Calculated properties

r²SCAN gives intermetallic MnPt6Ni (P4/mmm) (remark: doubtful) a volume of 14.7 Å³ per atom.
GGA-PBEsol predicts that AgHoO2 (silver holmium oxide) (R-3m) (remark: not the ground state) has a volume of 13.7 Å³ per atom.
HSEsol predicts that Ti2Ni4SnGa (P4/mmm) has a volume of 13.0 Å³ per atom.
PET-OMat-S (machine-learned potential) gives intermetallic Hf3Cu (Pm-3m) a volume of 19.5 Å³ per atom.
PET-OMat-S (machine-learned potential) gives Ca2Sn (Pnma) a volume of 31.7 Å³ per atom.
r²SCAN predicts that InGaP2 (indium gallium phosphide) (P3m1) (-3% biaxial strain parallel to (0001)) has a volume of 21.9 Å³ per atom.
optB88-vdW predicts that intermetallic TaRhCo4 (F-43m) has a volume of 12.3 Å³ per atom.
GGA-PBEsol predicts that Ni12Ag3Sn (P4/mmm) has a volume of 12.0 Å³ per atom.
SevenNet-l3i5 (machine-learned potential) predicts that CuCdAlO3 (Cm) has a volume of 13.3 Å³ per atom.
WC predicts that intermetallic Co3Pd (P-6m2) (ferromagnetic order) has a volume of 11.7 Å³ per atom.
HSE gives InCuTiCl6 (indium copper titanium chloride) (P312) (+1.5% biaxial strain parallel to (0001)) a volume of 27.8 Å³ per atom.
r²SCAN gives AlInB8P6Sb4 (Pm) (-1% uniaxial strain parallel to [010]) a volume of 16.3 Å³ per atom.
SCAN0 gives indium arsenate (C2221) a volume of 14.6 Å³ per atom.
GGA-PBEsol gives intermetallic RuCo4 (I4/m) a volume of 10.7 Å³ per atom.
r²SCAN+D3(BJ) gives NbSSe (R3m) a volume of 20.7 Å³ per atom.
GGA-PBEsol predicts that Pr2ZrO2 (praseodymium zirconium oxide) (I4/mmm) (remark: doubtful: the cells may be in different spin or electronic states, so their differences needn't come from the stated change) has a volume of 20.9 Å³ per atom.
HSE gives Au2HgSiSSe3 (Cm) (remark: doubtful: it relaxed to a cell whose proportions differ from the given one's by over 8%) a volume of 26.4 Å³ per atom.
PET-OMat-S (machine-learned potential) predicts that intermetallic PtCuAl (Imma) has a volume of 13.7 Å³ per atom.
r²SCAN predicts that Ti2NbWC3 (titanium niobium tungsten carbide) (Cm) (+2.4% biaxial strain parallel to (001)) has a volume of 12.1 Å³ per atom.
GFN1-xTB (tight binding) gives SnSi5 (tin silicide) (P-3m1) a volume of 23.3 Å³ per atom.
GGA-PBEsol gives RuPt4NiGe4 (ruthenium platinum nickel germanide) (Amm2) a volume of 15.2 Å³ per atom.
GGA-PBEsol gives Pb7S5Se2 (C2/m) (+3% biaxial strain in the (001) plane) a volume of 27.3 Å³ per atom.
GGA-PBEsol predicts that Ca2OS (Pmmn) has a volume of 18.7 Å³ per atom.
r²SCAN gives HfAl2F8 (C2/m) (-2% biaxial strain in the (010) plane) a volume of 12.7 Å³ per atom.
HSE gives Pb3Zn3S2Se4 (P3m1) a volume of 28.9 Å³ per atom.
vdW-DF3-opt2 gives Sr2BO3Br (P321) a volume of 22.0 Å³ per atom.
MACE-MPA-0 (machine-learned potential) gives CoCuO4 (cobalt copper oxide) (I41md) (16 GPa) a volume of 8.8 Å³ per atom.
WC gives InB2 (P6/mmm) a volume of 11.7 Å³ per atom.
r²SCAN predicts that AlSiO3 (P-31m) (+1% biaxial strain parallel to (0001)) has a volume of 10.9 Å³ per atom.
GGA-PBEsol gives Cu2CoGaSe4 (copper cobalt gallium selenide) (Fmm2) (all spins aligned parallel) a volume of 20.5 Å³ per atom.
GGA-PBEsol gives La2Si2O7 (C2/m) a volume of 14.5 Å³ per atom. Experimentally, La2Si2O7 (P-1) has a volume of 13.17 Å³/atom (diffraction).
r²SCAN gives CsK2MnS4 (I-42m) a volume of 32.7 Å³ per atom.